DFT results

[PBEsol] cubic ordered MnTe0.75Se0.25 in #221 (remark: not the ground state; doubtful): heat of formation = 0.05 eV/atom
[PBEsol] hexagonal InN: heat of formation = -0.04 eV/atom; vs measured: formation enthalpy = -17 kJ/mol, or -0.089 eV/atom (298 K, Barin thermochemical tables)
[SCAN] GeSiCSn in P3m1 (remark: doubtful: it includes the strain energy of another functional's geometry): heat of formation = 0.47 eV/atom
[PBEsol] BaAlAsO3F2 in P-62c: heat of formation = -2.53 eV/atom
[PBE] TaSnTe4, nanosheet (remark: doubtful: it includes the strain energy of another functional's geometry): heat of formation = -0.21 eV/atom
[PBE] trigonal LaLuAl2O6 in #164 (remark: doubtful): heat of formation = -3.10 eV/atom
[PBE] trigonal Pd2In3 in #164 (remark: doubtful: it includes the strain energy of another functional's geometry): heat of formation = -0.43 eV/atom; vs measured: formation enthalpy = -276.1 kJ/mol (powder, 320 K, tin solution calorimetry)
[PBE] Co2VSi6 in P-3m1: heat of formation = -0.33 eV/atom
[PBE] rhombohedral LaCuSbCl in #160: heat of formation = -0.68 eV/atom
[PBEsol] AlCoNi in I4mm: heat of formation = -0.31 eV/atom
[r2SCAN] trigonal ordered Cd0.5Zn0.5S in #156, P3m1 chemical order, 38% hetero-pairs: heat of formation = -0.85 eV/atom
[PBE] trigonal ordered IrNiSi0.5Ge0.5 in #156: heat of formation = -0.26 eV/atom
[RPBE] orthorhombic HfWO5 in #31: heat of formation = -2.52 eV/atom
[PBE] monoclinic Ti2CoCu in #6 (remark: doubtful: it includes the strain energy of another functional's geometry): heat of formation = -0.20 eV/atom
[PBE] trigonal ordered Mg0.25Zn0.75S0.5Te0.5 in #156: heat of formation = -0.73 eV/atom
[PW91] orthorhombic Ga7N2P3As2 in #44: heat of formation = -0.28 eV/atom
[PET-MAD-S 1.6+D3(BJ) (machine-learned potential)] Mo2S3Se in P-6m2, P-6m2 order with 20% unlike pairs: heat of formation = -0.99 eV/atom
[LDA] GaInBi2 in P3m1: heat of formation = 0.06 eV/atom
[LAK] PbBF4I in F-43m: heat of formation = -2.46 eV/atom
[PET-MAD-S 1.6 (machine-learned potential)] trigonal TiPt2S6 in #164 (remark: doubtful: it includes the strain energy of another functional's geometry): heat of formation = -0.82 eV/atom
[rev-vdW-DF2] monoclinic YSc5N6 in #12 (remark: doubtful: it includes the strain energy of another functional's geometry): heat of formation = -2.13 eV/atom
[LDA] Zn5S3Se2 in R3m: heat of formation = -0.75 eV/atom
[LDA] trigonal Si6Ge5Sn in #156 (remark: doubtful: it includes the strain energy of another functional's geometry): heat of formation = 0.05 eV/atom
[PET-OMAD-S (machine-learned potential)] trigonal ordered In1.5Ga1.5N2As in #156: heat of formation = -0.05 eV/atom